{"compound": "GeSi2N4", "space_group": "Cc", "system": "under biaxial strain of +1% in the (010) plane", "method": "DFT-PBE", "a-axis lattice constant [Å]": 6.667, "cell parameter along the b axis [Å]": 9.368, "length of lattice vector c [Å]": 5.797, "volumetric mass density [g/cc]": 4.137, "average nearest-neighbour interatomic distance [Å]": 1.776, "d_min(Ge–first shell) [Å]": 1.850}
{"compound": "SrPbSn2O6", "space_group": "Amm2", "method": "DFT-PBE", "a-axis lattice constant [Å]": 4.194, "cell parameter along the b axis [Å]": 8.212, "length of lattice vector c [Å]": 8.131, "volumetric mass density [g/cc]": 7.449, "average nearest-neighbour interatomic distance [Å]": 2.178, "d_min(Sn–first shell) [Å]": 2.059}
{"compound": "FeGeSi3", "space_group": "Pnma", "method": "DFT-PBE", "a-axis lattice constant [Å]": 6.823, "cell parameter along the b axis [Å]": 8.251, "length of lattice vector c [Å]": 5.444}
{"compound": "zinc-blende ZnS", "space_group": "F-43m", "system": "P = 6 GPa", "method": "DFT-PBE", "a-axis lattice constant [Å]": 5.318, "volumetric mass density [g/cc]": 4.303, "average nearest-neighbour interatomic distance [Å]": 2.303, "d_min(S–first shell) [Å]": 2.303, "d_max from S to its first coordination shell [Å]": 2.303, "ΔV/V0 [%]": -7.167, "lab value": "ZnS (zinc blende, F-43m) at ambient pressure: a = 5.42 Å (300 K), density 4.1 g/cm³ (average for mineral)"}
{"compound": "ordered Sc0.25In0.5Al0.25N", "space_group": "P4mm", "system": "uniaxial strain ∥ [110]: +1.6%", "method": "DFT-PBE", "a-axis lattice constant [Å]": 3.236, "length of lattice vector c [Å]": 9.007, "volumetric mass density [g/cc]": 6.299, "average nearest-neighbour interatomic distance [Å]": 2.122, "d_min(Sc–first shell) [Å]": 2.058, "d_max from Sc to its first coordination shell [Å]": 2.389}
{"compound": "kesterite Cu2ZnSnSe4", "space_group": "I-4", "method": "DFT-PBE", "a-axis lattice constant [Å]": 5.769, "length of lattice vector c [Å]": 11.53, "volumetric mass density [g/cc]": 5.429, "average nearest-neighbour interatomic distance [Å]": 2.469, "d_min(Sn–first shell) [Å]": 2.620, "d_max from Sn to its first coordination shell [Å]": 2.620, "lab value": "a = 5.692, c = 11.344 Å (powder X-ray diffraction), density 5.657 g/cm³ (tetragonal, single crystal, grown by chemical transport, X-ray density)"}
{"compound": "ditantalum pentoxide", "space_group": "Pmmn", "system": "under biaxial strain of +1% in the (100) plane", "method": "DFT-PBEsol", "a-axis lattice constant [Å]": 3.815, "cell parameter along the b axis [Å]": 13.15, "length of lattice vector c [Å]": 3.905, "volumetric mass density [g/cc]": 7.494, "average nearest-neighbour interatomic distance [Å]": 1.913, "d_min(Ta–first shell) [Å]": 1.877, "lab value": "unstrained Ta2O5 (rhombic): density 8.2 g/cm³"}
{"compound": "Ga2SiO5", "space_group": "Pnma", "method": "DFT-PBE", "a-axis lattice constant [Å]": 8.023, "cell parameter along the b axis [Å]": 5.990, "length of lattice vector c [Å]": 7.805, "volumetric mass density [g/cc]": 4.383, "average nearest-neighbour interatomic distance [Å]": 1.721, "d_min(Ga–first shell) [Å]": 1.805}
{"compound": "Al3B2As3Sb2", "space_group": "R3m", "system": "P = 4 GPa", "method": "DFT-PBE", "a-axis lattice constant [Å]": 3.852, "length of lattice vector c [Å]": 48.38, "volumetric mass density [g/cc]": 4.574, "average nearest-neighbour interatomic distance [Å]": 2.313, "mean distance between the As site and its first-shell neighbors [Å]": 2.338}
{"compound": "trisodium antimonide", "space_group": "Pmm2", "system": "P = 1 GPa", "method": "DFT-r2SCAN", "a-axis lattice constant [Å]": 3.386, "cell parameter along the b axis [Å]": 5.352, "length of lattice vector c [Å]": 5.944, "volumetric mass density [g/cc]": 2.940, "average nearest-neighbour interatomic distance [Å]": 3.220, "d_min(Sb–first shell) [Å]": 3.183, "lab value": "Na3Sb (Na3As type, P63/mmc) at ambient pressure: density 2.67 g/cm³"}
{"compound": "Gd2CoNi2Si6", "space_group": "P2/m", "method": "PBE+U", "a-axis lattice constant [Å]": 6.940, "cell parameter along the b axis [Å]": 3.717, "length of lattice vector c [Å]": 6.945, "β angle of the conventional unit cell [°]": 95.90}
{"compound": "ordered CdSe0.25Te0.75", "space_group": "R3m", "system": "under biaxial strain of +2% in the (10-10) plane", "method": "DFT-PBEsol", "a-axis lattice constant [Å]": 4.478, "length of lattice vector c [Å]": 45.13, "volumetric mass density [g/cc]": 5.681, "average nearest-neighbour interatomic distance [Å]": 2.756, "d_min(Cd–first shell) [Å]": 2.661, "d_max from Cd to its first coordination shell [Å]": 2.843}
{"compound": "W2MoGeSi5", "space_group": "Cm", "method": "DFT-PBE", "a-axis lattice constant [Å]": 8.575, "cell parameter along the b axis [Å]": 3.244, "length of lattice vector c [Å]": 9.743, "volumetric mass density [g/cc]": 8.959, "average nearest-neighbour interatomic distance [Å]": 2.616, "β angle of the conventional unit cell [°]": 112.3}
{"compound": "MoS2", "system": "sheet", "method": "DFT (LDA)", "a-axis lattice constant [Å]": 3.116, "average nearest-neighbour interatomic distance [Å]": 2.375, "z_max − z_min of the atomic positions [Å]": 3.103, "d_min(Mo–first shell) [Å]": 2.375, "d_max from Mo to its first coordination shell [Å]": 2.375}
{"compound": "Ag5Ti2F13", "space_group": "C2/m", "method": "DFT-PBEsol", "a-axis lattice constant [Å]": 11.23, "cell parameter along the b axis [Å]": 5.734, "length of lattice vector c [Å]": 8.367, "volumetric mass density [g/cc]": 5.459, "average nearest-neighbour interatomic distance [Å]": 2.054, "β angle of the conventional unit cell [°]": 95.32}
{"compound": "1T-VTe2", "space_group": "P-3m1", "system": "+3% uniaxial strain along [0001]", "method": "PBE+D3(BJ)", "a-axis lattice constant [Å]": 3.548, "length of lattice vector c [Å]": 6.520, "volumetric mass density [g/cc]": 7.152, "average nearest-neighbour interatomic distance [Å]": 2.677, "d_min(Te–first shell) [Å]": 2.677, "d_max from Te to its first coordination shell [Å]": 2.677, "lab value": "unstrained VTe2 (CdI2 type, P-3m1): a = 3.689, c = 6.405 Å"}
{"compound": "ordered W0.75Mo0.25O3", "space_group": "Pmm2", "system": "under biaxial strain of +0.75% in the (100) plane", "method": "DFT-PBEsol", "a-axis lattice constant [Å]": 5.287, "cell parameter along the b axis [Å]": 10.72, "length of lattice vector c [Å]": 3.966, "volumetric mass density [g/cc]": 6.199, "average nearest-neighbour interatomic distance [Å]": 1.827, "d_min(O–first shell) [Å]": 1.718}
{"compound": "NaBiHf2O6", "space_group": "Fm-3m", "method": "DFT-r2SCAN", "a-axis lattice constant [Å]": 8.143, "volumetric mass density [g/cc]": 8.424, "average nearest-neighbour interatomic distance [Å]": 2.205}
{"compound": "fluorite ceric oxide", "space_group": "Fm-3m", "system": "P = 16 GPa", "method": "DFT-PBEsol", "a-axis lattice constant [Å]": 5.278, "volumetric mass density [g/cc]": 7.773, "average nearest-neighbour interatomic distance [Å]": 2.286, "Ce-site bond length averaged over the 8 nearest neighbours [Å]": 2.286, "lab value": "CeO2 (cerianite, Fm-3m) at ambient pressure: a = 5.411 Å; CeO2 (cubic, Fm-3m) at ambient pressure: density 7.28 g/cm³ (theoretical density)"}
{"compound": "ordered In0.5Al0.5N", "space_group": "P-6m2", "method": "DFT-r2SCAN", "a-axis lattice constant [Å]": 3.557, "length of lattice vector c [Å]": 4.603, "volumetric mass density [g/cc]": 5.590, "average nearest-neighbour interatomic distance [Å]": 2.054, "d_min(In–first shell) [Å]": 2.054, "d_max from In to its first coordination shell [Å]": 2.054}
{"compound": "TiPtSe4", "space_group": "P-3m1", "method": "rev-vdW-DF2", "a-axis lattice constant [Å]": 3.659, "length of lattice vector c [Å]": 11.13, "volumetric mass density [g/cc]": 7.194, "average nearest-neighbour interatomic distance [Å]": 2.549}
{"compound": "TiW", "space_group": "Cmmm", "system": "under biaxial strain of +0.8% in the (010) plane", "method": "DFT-PBE", "a-axis lattice constant [Å]": 3.199, "cell parameter along the b axis [Å]": 4.510, "length of lattice vector c [Å]": 4.523, "volumetric mass density [g/cc]": 11.79, "average nearest-neighbour interatomic distance [Å]": 2.765, "d_min(W–first shell) [Å]": 2.765}
{"compound": "Cs3Cr5O9", "space_group": "P31m", "method": "PBE+U", "a-axis lattice constant [Å]": 9.145, "length of lattice vector c [Å]": 6.238}
{"compound": "HgCuMgO3", "space_group": "Pmm2", "system": "P = 12 GPa", "method": "DFT-r2SCAN", "a-axis lattice constant [Å]": 3.011, "cell parameter along the b axis [Å]": 13.85, "length of lattice vector c [Å]": 3.013, "volumetric mass density [g/cc]": 8.894, "average nearest-neighbour interatomic distance [Å]": 2.077, "Cu-site bond length averaged over the 5 nearest neighbours [Å]": 2.115}
{"compound": "Sr2TiSnO6", "space_group": "P4/mmm", "system": "P = 4 GPa", "method": "DFT-PBEsol", "a-axis lattice constant [Å]": 3.959, "length of lattice vector c [Å]": 7.885, "volumetric mass density [g/cc]": 5.882, "average nearest-neighbour interatomic distance [Å]": 2.108, "d_min(Sn–first shell) [Å]": 1.980, "d_max from Sn to its first coordination shell [Å]": 2.041}
{"compound": "Gd2NCl3", "space_group": "Pbcn", "method": "PBE+U", "a-axis lattice constant [Å]": 13.18, "cell parameter along the b axis [Å]": 6.787, "length of lattice vector c [Å]": 6.195, "lab value": "a = 13.017 Å (Guinier X-ray powder diffraction, on the paper's own axes)"}
{"compound": "ordered Hg0.5Zn0.5S0.625Se0.375", "space_group": "Cm", "system": "uniaxial strain ∥ [100]: +2%", "method": "DFT-PBEsol", "a-axis lattice constant [Å]": 15.35, "cell parameter along the b axis [Å]": 4.003, "length of lattice vector c [Å]": 14.03, "volumetric mass density [g/cc]": 6.447, "average nearest-neighbour interatomic distance [Å]": 2.406, "d_min(Hg–first shell) [Å]": 2.530}
{"compound": "IrPtNi2Si4", "space_group": "Pm", "system": "under biaxial strain of -2% in the (100) plane", "method": "DFT-PBE", "a-axis lattice constant [Å]": 5.442, "cell parameter along the b axis [Å]": 3.424, "length of lattice vector c [Å]": 5.757, "volumetric mass density [g/cc]": 9.549, "average nearest-neighbour interatomic distance [Å]": 2.348, "d_min(Ir–first shell) [Å]": 2.333}
{"compound": "ordered Sn0.5Ge0.5S0.5Se0.5", "space_group": "Pm", "system": "under biaxial strain of +2% in the (001) plane", "method": "rev-vdW-DF2", "a-axis lattice constant [Å]": 9.013, "cell parameter along the b axis [Å]": 4.022, "length of lattice vector c [Å]": 10.98, "volumetric mass density [g/cc]": 5.046, "average nearest-neighbour interatomic distance [Å]": 2.584, "d_min(Se–first shell) [Å]": 2.581}
{"compound": "hafnium germanate", "space_group": "Cmmm", "system": "under biaxial strain of +3% in the (001) plane", "method": "DFT (LDA)", "a-axis lattice constant [Å]": 6.648, "cell parameter along the b axis [Å]": 6.773, "length of lattice vector c [Å]": 2.971, "volumetric mass density [g/cc]": 7.822, "average nearest-neighbour interatomic distance [Å]": 1.954, "d_min(O–first shell) [Å]": 1.937}
{"compound": "EuCo9Ge2", "space_group": "I41/amd", "method": "PBE+U", "a-axis lattice constant [Å]": 9.858, "length of lattice vector c [Å]": 6.425}
{"compound": "titanium(IV) oxide-B", "system": "under biaxial strain of -3% in the (001) plane", "method": "DFT (LDA)", "a-axis lattice constant [Å]": 11.71, "cell parameter along the b axis [Å]": 3.594, "length of lattice vector c [Å]": 6.637, "volumetric mass density [g/cc]": 3.959, "average nearest-neighbour interatomic distance [Å]": 1.816, "d_min(Ti–first shell) [Å]": 1.756, "lab value": "TiO2 (C2/m): a = 12.197, b = 3.754, c = 6.535 Å (on the paper's own axes); unstrained TiO2 (TiO2(B), monoclinic, C2/m): density 3.73 g/cm³"}